Formation energy, by material and method

### antifluorite Be2B
| source | value | notes |
|---|---|---|
| lab | -16.7 kcal/mol, or -0.241 eV/atom | formation enthalpy, 298 K |
| HSE06 | 0.087 eV/atom | calculated |
| PBEsol | 0.052 eV/atom | calculated |
| PBE | 0.042 eV/atom | calculated |
| r2SCAN | 0.052 eV/atom | calculated |
| PBE0 | 0.109 eV/atom | calculated |

### sillimanite (Al2SiO5)
| source | value | notes |
|---|---|---|
| lab | -2586.1 kJ/mol, or -3.3504 eV/atom | formation enthalpy, sillimanite, 298 K, assessed for consistency with phase equilibria |
| lab | -2587.8 kJ/mol, or -3.3526 eV/atom | formation enthalpy, sillimanite, 298 K |
| lab | -623.7 kcal/mol, or -3.381 eV/atom | formation enthalpy, sillimanite, 298 K |
| PBE+D4 | -2.951 eV/atom | calculated |
| r2SCAN | -3.202 eV/atom | calculated |
| HSE06 | -3.065 eV/atom | calculated |
| PBEsol | -3.036 eV/atom | calculated |
| PBE | -2.943 eV/atom | calculated |

### SiI4 (Pa-3)
| source | value | notes |
|---|---|---|
| lab | -189.5 kJ/mol, or -0.3928 eV/atom | formation enthalpy, 298 K |
| PBE0 | -0.462 eV/atom | calculated |
| r2SCAN | -0.432 eV/atom | calculated |
| PBEsol | -0.33 eV/atom | calculated |
| HSE06 | -0.461 eV/atom | calculated |
| LDA | -0.302 eV/atom | calculated |

### Cs2Mo3O10 (C2/c)
| source | value | notes |
|---|---|---|
| lab | -3077 kJ/mol, or -2.126 eV/atom | formation enthalpy, monoclinic, powder, 298.15 K, solution calorimetry |
| lab | -3075 kJ/mol, or -2.125 eV/atom | formation enthalpy, monoclinic, powder, 298.15 K, solution calorimetry |
| r2SCANh | -2.192 eV/atom | calculated |
| HSE06 | -2.055 eV/atom | calculated |
| r2SCAN+U | -2.094 eV/atom | calculated |
| r2SCAN | -2.223 eV/atom | calculated |

### UHg2 (P6/mmm)
| source | value | notes |
|---|---|---|
| lab | -3.9 kcal/mol, or -0.0564 eV/atom | formation enthalpy |
| PBEsol | 0.085 eV/atom | calculated |
| r2SCAN | -0.124 eV/atom | calculated |
| HSE06 | -0.278 eV/atom | calculated |
| MACE-MPA-0 (machine-learned potential) | 0.13 eV/atom | calculated |
| LDA | 0.1 eV/atom | calculated |

### TlF (Fm-3m)
| source | value | notes |
|---|---|---|
| lab | -326 kJ/mol, or -1.69 eV/atom | formation enthalpy, NaCl type |
| HSEsol | -1.628 eV/atom | calculated |
| optB86b-vdW | -1.752 eV/atom | calculated |
| r2SCAN+rVV10 | -1.825 eV/atom | calculated |
| PBE | -1.693 eV/atom | calculated |
| r2SCAN | -1.821 eV/atom | calculated |

### tetragonal BiOCl (P4/nmm)
| source | value | notes |
|---|---|---|
| lab | -366.9 kJ/mol, or -1.268 eV/atom | formation enthalpy, 298.15 K |
| lab | -87.7 kcal/mol, or -1.27 eV/atom | formation enthalpy, 298 K |
| lab | -87.3 kcal/mol, or -1.26 eV/atom | formation enthalpy, 298 K |
| LDA | -1.541 eV/atom | calculated |
| r2SCANh | -1.385 eV/atom | calculated |
| r2SCAN | -1.415 eV/atom | calculated |
| PBEsol | -1.342 eV/atom | calculated |
| BLYP+D3 | -1.337 eV/atom | calculated |

### orthorhombic K2SO4
| source | value | notes |
|---|---|---|
| lab | -1438 kJ/mol, or -2.129 eV per atom | formation enthalpy |
| lab | -1437.8 kJ/mol, or -2.1288 eV/atom | formation enthalpy, arcanite, 298 K |
| LDA | -2.195 eV/atom | calculated |
| PBE | -1.866 eV/atom | calculated |
| PBE0 | -1.952 eV/atom | calculated |
| r2SCAN | -2.047 eV/atom | calculated |
| MS2 | -1.93 eV/atom | calculated |

### CrB-type ThRh
| source | value | notes |
|---|---|---|
| lab | -232.6 kJ/mol, or -1.205 eV/atom | formation enthalpy, orthorhombic, 298 K |
| LAK | -1.029 eV/atom | calculated |
| AM05 | -0.875 eV/atom | calculated |
| PBE | -0.938 eV/atom | calculated |
| r2SCAN | -0.998 eV/atom | calculated |
| MACE-MPA-0 (machine-learned potential) | -0.967 eV/atom | calculated |

### orthorhombic Co2C
| source | value | notes |
|---|---|---|
| lab | 16.8 kJ/mol, or 0.058 eV/atom | formation enthalpy, 298 K |
| PBE | 0.197 eV/atom | calculated |

### FeCr2S4 (Fd-3m)
| source | value | notes |
|---|---|---|
| lab | -488.4 kJ/mol, or -0.7231 eV/atom | formation enthalpy, powder, 298.15 K, solid-state galvanic cell EMF |
| PBEsol | -0.621 eV/atom | calculated |

### γ-UO2(OH)2
| source | value | notes |
|---|---|---|
| lab | -1531.4 kJ/mol, or -2.2674 eV/atom | formation enthalpy, γ, monoclinic, 298.15 K |
| r2SCAN+rVV10 | -2.304 eV/atom | calculated |

### stetindite (CeSiO4)
| source | value | notes |
|---|---|---|
| lab | -1972 kJ/mol, or -3.406 eV/atom | formation enthalpy, powder, 298 K, oxide melt solution calorimetry |
| r2SCAN | -3.347 eV/atom | calculated |
| HSE06 | -3.177 eV/atom | calculated |
| PBE | -3.108 eV/atom | calculated |
| HSEsol | -3.283 eV/atom | calculated |
| PBEsol | -3.185 eV/atom | calculated |

### orthorhombic WTe2
| source | value | notes |
|---|---|---|
| lab | -38 kJ/mol, or -0.131 eV/atom | formation enthalpy, single crystal, 298.15 K, fluorine combustion calorimetry |
| HSE06 | -0.162 eV/atom | calculated |
| PBE | -0.096 eV/atom | calculated |
| PBEsol | -0.107 eV/atom | calculated |
| HSE06, corrected for spin-orbit coupling | -0.142 eV/atom | calculated |
| PBE0 | -0.167 eV/atom | calculated |

### haidingerite (CaHAsO4·H2O)
| source | value | notes |
|---|---|---|
| lab | -410 kcal/mol for CaHAsO4(H2O), or -1.78 eV/atom | formation enthalpy, 298 K |
| lab | -1715.4 kJ/mol for CaHAsO4(H2O), or -1.7779 eV/atom | formation enthalpy |
| r2SCAN+rVV10 | -1.76 eV/atom | calculated |

### NH4I3 (Pnma)
| source | value | notes |
|---|---|---|
| lab | -216 kJ/mol, or -0.28 eV/atom | formation enthalpy, orthorhombic |
| r2SCAN+rVV10 | -0.387 eV/atom | calculated |